Computed values

compound; symmetry; case; functional; result; expt.
orthorhombic Al₂MgN₄Si; No. 31; temperature: 300; DFT-r2SCAN; phonon thermal conductivity along the c axis at 300 K from r2SCAN Boltzmann transport calculations 105.28 W m⁻¹ K⁻¹; -
orthorhombic OSc₂Se₂; No. 62; temperature: 300; DFT-r2SCAN; phonon thermal conductivity along the c axis at 300 K from r2SCAN Boltzmann transport calculations 2.69 W m⁻¹ K⁻¹; -
orthorhombic CdMgSSe; No. 29; temperature: 300; DFT-r2SCAN; phonon thermal conductivity along the c axis at 300 K from r2SCAN Boltzmann transport calculations 5.90 W m⁻¹ K⁻¹; -
tetragonal Ag₂MgSiTe₄; No. 121; -; DFT-r2SCAN; phonon thermal conductivity along the c axis at 300 K from r2SCAN Boltzmann transport calculations 0.95 W m⁻¹ K⁻¹; -
MgCdSe2; I-42d; temperature: 300; r²SCAN+rVV10; phonon thermal conductivity along the c axis at 300 K from r2SCAN Boltzmann transport calculations 5.12 W m⁻¹ K⁻¹; -
AgZn2AlS4; I-4; temperature: 300; DFT-r2SCAN; "phonon thermal conductivity along the c axis at 300 K from r2SCAN Boltzmann transport calculations 3.30 W m⁻¹ K⁻¹; r2SCAN gain in phonon thermal conductivity at 300 K with all elements monoisotopic 1.36 %"; -
tetragonal beryllium aluminum sulfide (BeAl₂S₄); No. 82; temperature: 300; DFT-r2SCAN; phonon thermal conductivity along the c axis at 300 K from r2SCAN Boltzmann transport calculations 27.27 W m⁻¹ K⁻¹; -
orthorhombic thallium lanthanum fluoride (TlLaF₄); No. 62; temperature: 300; DFT-r2SCAN; phonon thermal conductivity along the c axis at 300 K from r2SCAN Boltzmann transport calculations 0.60 W m⁻¹ K⁻¹; -
rhombohedral CdGaSbTe; No. 160; temperature: 300, grain: 50; r²SCAN+rVV10; phonon thermal conductivity along the c axis at 300 K from r2SCAN Boltzmann transport calculations 5.79 W m⁻¹ K⁻¹; -
tetragonal ordered Mg₀.₂Zn₀.₈Te; No. 82; temperature: 300; r²SCAN+rVV10; phonon thermal conductivity along the c axis at 300 K from r2SCAN Boltzmann transport calculations 13.67 W m⁻¹ K⁻¹; -
ZnInAsSe; Pmn21; temperature: 300; r²SCAN+rVV10; phonon thermal conductivity along the c axis at 300 K from r2SCAN Boltzmann transport calculations 9.57 W m⁻¹ K⁻¹; -
tetragonal ordered Mg₀.₇₅Hg₀.₂₅Te; No. 121; temperature: 300; r²SCAN+rVV10; phonon thermal conductivity along the c axis at 300 K from r2SCAN Boltzmann transport calculations 1.78 W m⁻¹ K⁻¹; -
Mg2ZnO3; Immm; temperature: 300; DFT-r2SCAN; phonon thermal conductivity along the c axis at 300 K from r2SCAN Boltzmann transport calculations 16.51 W m⁻¹ K⁻¹; -
chalcopyrite-type zinc silicon phosphide; -; temperature: 300, grain: 1; r²SCAN+rVV10; phonon thermal conductivity along the c axis at 300 K from r2SCAN Boltzmann transport calculations 28.66 W m⁻¹ K⁻¹; -
LuInO3; Ibca; temperature: 300; DFT-r2SCAN; phonon thermal conductivity along the c axis at 300 K from r2SCAN Boltzmann transport calculations 9.74 W m⁻¹ K⁻¹; -
orthorhombic cadmium zinc sulfide (CdZn₂S₃); No. 36; temperature: 300; DFT-r2SCAN; phonon thermal conductivity along the c axis at 300 K from r2SCAN Boltzmann transport calculations 11.25 W m⁻¹ K⁻¹; -
rhombohedral ordered CaTe₀.₇₅S₀.₂₅; No. 160; temperature: 300, grain: 20; DFT-r2SCAN; phonon thermal conductivity along the c axis at 300 K from r2SCAN Boltzmann transport calculations 0.94 W m⁻¹ K⁻¹; -
Cs2Ag2ZrSe4; P42/mcm; temperature: 300; r²SCAN+rVV10; phonon thermal conductivity along the c axis at 300 K from r2SCAN Boltzmann transport calculations 0.58 W m⁻¹ K⁻¹; -
tetragonal silver cadmium aluminum telluride (AgCdAlTe₃); No. 122; temperature: 300; DFT-r2SCAN; phonon thermal conductivity along the c axis at 300 K from r2SCAN Boltzmann transport calculations 1.63 W m⁻¹ K⁻¹; -
orthorhombic MgSiN2; Pna21; temperature: 300; DFT-r2SCAN; phonon thermal conductivity along the c axis at 300 K from r2SCAN Boltzmann transport calculations 58.83 W m⁻¹ K⁻¹; thermal conductivity = 23 W/(m K) (polycrystal, 300 K)
monoclinic Ag₂GeMgO₄; No. 7; temperature: 300; DFT-r2SCAN; phonon thermal conductivity along the c axis at 300 K from r2SCAN Boltzmann transport calculations 0.80 W m⁻¹ K⁻¹; -
MgIn2S4; P4122; temperature: 300; r²SCAN+rVV10; phonon thermal conductivity along the c axis at 300 K from r2SCAN Boltzmann transport calculations 6.19 W m⁻¹ K⁻¹; -
orthorhombic Cd₃Mg₂S₄Te; No. 36; temperature: 300, grain: 20; DFT-r2SCAN; phonon thermal conductivity along the c axis at 300 K from r2SCAN Boltzmann transport calculations 4.13 W m⁻¹ K⁻¹; -
trigonal yttrium copper scandium telluride (YCu₂ScTe₄); No. 156; temperature: 300; r²SCAN+rVV10; phonon thermal conductivity along the c axis at 300 K from r2SCAN Boltzmann transport calculations 2.62 W m⁻¹ K⁻¹; -
triclinic hafnium tin oxide (Hf₃SnO₈); No. 1; temperature: 300; DFT-r2SCAN; "phonon thermal conductivity along the c axis at 300 K from r2SCAN Boltzmann transport calculations 5.86 W m⁻¹ K⁻¹; r2SCAN gain in phonon thermal conductivity at 300 K with all elements monoisotopic 0.38 %"; -
tetragonal magnesium mercury cadmium telluride (MgHg₂CdTe₄); No. 82; temperature: 300; DFT-r2SCAN; phonon thermal conductivity along the c axis at 300 K from r2SCAN Boltzmann transport calculations 0.76 W m⁻¹ K⁻¹; -
orthorhombic magnesium mercury telluride (MgHg₂Te₃); No. 44; temperature: 300; r²SCAN+rVV10; phonon thermal conductivity along the c axis at 300 K from r2SCAN Boltzmann transport calculations 0.58 W m⁻¹ K⁻¹; -
orthorhombic AsInSe; No. 62; temperature: 300; r²SCAN+rVV10; phonon thermal conductivity along the c axis at 300 K from r2SCAN Boltzmann transport calculations 1.72 W m⁻¹ K⁻¹; -
tetragonal copper beryllium tin sulfide (Cu₂BeSnS₄); No. 82; temperature: 300; DFT-r2SCAN; "phonon thermal conductivity along the c axis at 300 K from r2SCAN Boltzmann transport calculations 6.97 W m⁻¹ K⁻¹; r2SCAN gain in phonon thermal conductivity at 300 K with all elements monoisotopic 1.16 %"; -
Mg2HgZn2Se5; C2; temperature: 300, grain: 20; DFT-r2SCAN; phonon thermal conductivity along the c axis at 300 K from r2SCAN Boltzmann transport calculations 2.51 W m⁻¹ K⁻¹; -
cubic ZnIn2S4; Fd-3m; temperature: 300; DFT-r2SCAN; phonon thermal conductivity along the c axis at 300 K from r2SCAN Boltzmann transport calculations 6.42 W m⁻¹ K⁻¹; -
orthorhombic hafnium zirconium nitride (Hf₂ZrN₄); No. 62; temperature: 300; DFT-r2SCAN; phonon thermal conductivity along the c axis at 300 K from r2SCAN Boltzmann transport calculations 4.01 W m⁻¹ K⁻¹; -